First-principles data

Compound; Space group; System; Theory; Remark; Cell volume per atom [Å3/atom]; observed
ScCu2Al3; P6/mmm, no. 191; -; r²SCAN; -; 15.6; -
Sc4N3; Pm-3m, no. 221; -; PET-MAD-S 1.6 (machine-learned potential); -; 12.9; -
Ga4N3As; P3m1, no. 156; -; PET-OMAD-S (machine-learned potential); -; 13.7; -
yttrium tantalate (YTaO4); Cmc2_1, no. 36; -; GGA-PBEsol; -; 13.1; YTaO4 (P2/c): volume = 12.21 Å³/atom (diffraction)
scheelite-type zirconium germanate; -; (001)-plane biaxial strain: +3%; rigid-ion Morse (force field); -; 11.0; unstrained ZrGeO4 (I41/a): volume = 10.41 Å³/atom (diffraction)
SiGe; R-3m, no. 166; (11-20)-plane biaxial strain: +2%; GFN1-xTB (tight binding); -; 23.6; -
BaSrAuP; F-43m; -; r2SCANh; -; 28.6; -
AgPtCu; P4/nmm, no. 129; -; EAM (force field); doubtful: it relaxed to a cell whose proportions differ from the given one's by over 8%; 14.2; -
Au4Ag2ZnCd; I4/mmm; -; GGA-PBEsol; -; 16.8; -
Y3FeSb; Pm-3m, no. 221; -; LDA; -; 24.3; -
In3Ga2AlP6; P3m1; -; GGA-PBEsol; -; 22.8; -
Ni3Ge; I4/mmm; -; r2SCAN+rVV10; -; 10.9; -
W4Se3STe4; Cm, no. 8; -; r2SCAN+D3(BJ); -; 23.2; -
CsRbK2BeAs2; R3m; -; B1WC; -; 36.9; -
AlB2-type magnesium diboride; P6/mmm, no. 191; ε_[11-20] = -3%, uniaxial; mBEEF; -; 9.3; unstrained MgB2 (P6/mmm): volume = 9.68 Å³/atom (diffraction)
NaAcTe2; R-3m, no. 166; -; GGA-PBEsol; -; 35.6; -